{"compound": "Mo3AsP2", "space_group": "P-6m2", "system": "with the lattice vectors of Ta3AsP2", "method": "DFT-HSE06", "near-Fermi-level density of states (DOS, window half-width ≈ 0.2 eV) [states/eV per atom]": 0.357}
{"compound": "Ba4Li3AgSb4", "space_group": "Imm2", "method": "HISS+SOC", "computed band gap [eV]": 1.01}
{"compound": "magnesium aluminate spinel", "method": "DFT-HSE06", "lattice parameter a [Å]": 8.077, "mass density [g cm⁻³]": 3.587, "average distance from each atom to its closest neighbor [Å]": 1.919, "mean separation ⟨d⟩ between aluminum and its 6 closest neighbors [Å]": 1.916, "experiment": "a = 8.083 Å (face-centred cubic), density 3.58 g/cm³ (293 K)"}
{"compound": "SiGe7O16", "space_group": "P1", "method": "DFT-PBEsol", "cell volume per atom [Å^3/atom]": 13.0}
{"compound": "ZnNiGe", "space_group": "P4/nmm", "method": "DFT (LDA)", "remark": "doubtful: it includes the strain energy of another functional's geometry", "formation enthalpy [eV atom⁻¹]": -0.21}
{"compound": "hcp Ru", "space_group": "P63/mmc", "method": "r2SCAN-L", "cell volume per atom [Å^3/atom]": 13.8, "experiment": "volume 13.57 Å³/atom (diffraction)"}
{"compound": "Sn2AuNi3", "space_group": "P-3m1", "method": "DFT-PBEsol", "remark": "without LO-TO splitting", "highest Γ-point phonon frequency [1/cm]": 221}
{"compound": "Nb2CSi", "space_group": "Imm2", "method": "DFT-r2SCAN", "remark": "doubtful: the cells may differ in a second way, such as a distortion that only some of them made, so their differences needn't come from the stated change", "resistivity ρ at 300 K [μΩ-cm]": 64.7}
{"compound": "Pt4Ir", "space_group": "I4/m", "method": "DFT-HSE06", "lowest optical-branch frequency at the BZ center (negative for an imaginary mode) [1/cm]": 82.43}
{"compound": "TiSnO4", "space_group": "I-4m2", "method": "DFT-r2SCAN", "formation enthalpy [eV atom⁻¹]": -2.52}
{"compound": "Zn2Cd2SSe3", "space_group": "P3m1", "method": "Stillinger-Weber (force field)", "bulk modulus K [GPa]": 64}
{"compound": "TiNbSe4", "space_group": "P2/m", "method": "rVV10", "bulk modulus K [GPa]": 42}
{"compound": "MgZnPt2Sr", "space_group": "I-4m2", "method": "PET-OMAD-S (machine-learned potential)", "isotropic shear modulus μ (Hill approximation) [GPa]": 28.06, "polycrystalline Young's modulus (Hill) [GPa]": 75.95, "elastic stiffness constant C11 [GPa]": 113.7, "elastic stiffness constant C12 [GPa]": 59.01, "elastic stiffness constant C13 [GPa]": 76.11, "elastic stiffness constant C33 [GPa]": 138.4}
{"compound": "Cd5Au", "space_group": "P-62m", "method": "DFT-r2SCAN", "phonon-limited in-plane resistivity ρab at 300 K [μΩ-cm]": 8.650, "ρc (phonon-limited, 300 K) [μΩ-cm]": 5.913, "λep": 0.318, "mean free path of electrons at 300 K [nm]": 19.33}
{"compound": "LiZrPtGa", "space_group": "F-43m", "method": "LAK", "harmonic average of the effective mass of holes over crystal directions [mₑ]": 0.663}
{"compound": "Al2Ga3P3Sb2", "space_group": "Imm2", "system": "-2% (001) biaxial strain", "method": "DFT-r2SCAN", "strain energy per atom [meV/atom]": 7.363, "⟨σ∥⟩ (tension positive) [GPa]": -2.576}
{"compound": "Sc2Zr2FeRuCo2", "space_group": "I4mm", "method": "DFT-HSE06", "cell volume per atom [Å^3/atom]": 15.8}
{"compound": "LaCoBN", "space_group": "P4/nmm", "method": "DFT-r2SCAN", "bulk modulus K [GPa]": 173}
{"compound": "SrGe2BrCl5", "space_group": "Cm", "method": "SCAN+rVV10", "cell volume per atom [Å^3/atom]": 27.2}
{"compound": "CaSc2TiO6", "space_group": "R-3", "method": "SevenNet-0 (machine-learned potential)", "elastic stiffness constant C44 [GPa]": 33.15, "Poisson's ratio (Voigt–Reuss–Hill average)": 0.262, "vL (polycrystal) [km s⁻¹]": 6.992, "S-wave velocity of the polycrystalline material [km s⁻¹]": 3.968, "Debye temperature from elastic wave velocities [K]": 552.5}
{"compound": "Sc2ZnAl3", "space_group": "R-3m", "method": "DFT-r2SCAN", "lowest optical-branch frequency at the BZ center (negative for an imaginary mode) [1/cm]": 126.6}
{"compound": "V6NbMo", "space_group": "Amm2", "method": "MACE-MPA-0 (machine-learned potential)", "bulk modulus K [GPa]": 191}
{"compound": "Zn2CdSn3O6", "space_group": "P3m1", "method": "DFT-r2SCAN", "cell volume per atom [Å^3/atom]": 16.5}
{"compound": "KHfF5", "space_group": "Immm", "method": "BLYP+U", "static εr": 6.6}
{"compound": "cubic tantalum carbide", "system": "uniaxial [110] strain of +4.5%", "method": "DFT-r2SCAN", "cell volume per atom [Å^3/atom]": 11.4, "experiment": "unstrained TaC (Fm-3m): volume 11.04 Å³/atom (diffraction)"}
{"compound": "Ba2SH2", "space_group": "P-3m1", "method": "AM05", "computed band gap [eV]": 2.12}
{"compound": "beta-Si3N4", "space_group": "P63/m", "system": "-2% uniaxial strain along [0001]", "method": "DFT-PBEsol", "cell volume per atom [Å^3/atom]": 10.3, "experiment": "unstrained Si3N4 (P63/m): volume 10.39 Å³/atom (150 K, diffraction)"}
{"compound": "In2Al2N3Sb", "space_group": "Pmm2", "method": "DFT-r2SCAN", "formation enthalpy [eV atom⁻¹]": -0.46}
{"compound": "NiBa3O4", "space_group": "R-3c", "system": "uniaxial [11-20] strain of -2.4%", "method": "DFT-HSE06", "computed band gap [eV]": 3.48}
{"compound": "In3B2NP4", "space_group": "R3m", "method": "PET-MAD-S 1.6 (machine-learned potential)", "remark": "without LO-TO splitting", "highest Γ-point phonon frequency [1/cm]": 715}
{"compound": "Cu2ZnGeTe3S", "space_group": "Cm", "method": "DFT-HSE06", "computed Eg^dir [eV]": 0.667}
{"compound": "Ge3S4Te2", "space_group": "P3m1", "method": "DFT-HSE06", "near-Fermi-level density of states (DOS, window half-width ≈ 0.2 eV) [states/eV per atom]": 0.393}